First-principles data

According to r2SCAN+rVV10, the (106) surface of CdZn2Sn3N6 (I-42d) has a surface energy of 1.86 J/m².

According to DFT (r2SCAN), cubic BaZrO3 (Pm-3m) (no spin) has a volume of 14.9 Å³ per atom. When BaZrO3 (Pm-3m) is measured, the volume is 14.73 Å³/atom (diffraction).

At the DFT (r2SCAN) level, tungsten technetium silicide (W42Tc6Si11) (P4mm, no. 99) shows a shear modulus of 165 GPa and a Young's modulus of 416 GPa.

At the r2SCAN+rVV10 level, AlTi2Se4 (Fd-3m) shows a shear modulus of 34 GPa and a Young's modulus of 89 GPa.

According to DFT (r2SCAN), scandium zirconium nitride (ScZrN2) (P4/mmm, no. 123) has a volume of 11.7 Å³ per atom.

According to DFT (PBEsol), Ta2BC (Cmcm) has a bulk modulus of 304 GPa.

At the r2SCAN+rVV10 level, GdIn13TeSe20 (P1, no. 1) shows a volume of 27.1 Å³ per atom.

At the r2SCAN+rVV10 level, Ge3Mo2O12 (C2/c, no. 15) shows a bulk modulus of 97 GPa.

According to r2SCAN+U, barium silver molybdenum oxide (Ba4AgMo5O20) (P-1, no. 2) has a bulk modulus of 47 GPa.

According to r2SCANh, TlCu18In8Ga9O36 (P-3m1, no. 164) has a calculated band gap of 1.46 eV.

According to hybrid DFT (HSE06), Cu2CdGeSeS3 (Cm) has a calculated least direct gap of 1.41 eV.

According to hybrid DFT (HSE06), zinc fluoride (ZnF2) (I-42d, no. 122) has a formation energy of -2.40 eV per atom. Experimentally, ZnF2 (P42/mnm) has a formation enthalpy of -764.9 kJ/mol (298 K).

At the the study of doping limits (r2SCAN, against HSE06's band edges) level, strontium copper tantalum oxide (Sr2Cu3TaO6) (P63/mcm, no. 193) shows a p-type doping limit above the valence-band top of 0.00 eV and a n-type doping limit below the conduction-band bottom of 1.33 eV.

At the DFT (r2SCAN) level, Cs2RbLuH6 (Fm-3m) shows a density of 3.90 g/cm³ and a cohesive energy of 2.44 eV/atom.

According to DFT (r2SCAN), Nb3MoCrSiB2 (Fmm2, no. 42) has a volume of 13.0 Å³ per atom.

According to r2SCAN+D4, Cd(NH3)2F2 (C2) has a density of 3.44 g/cm³ and an energy above competing phases of 8 meV/atom.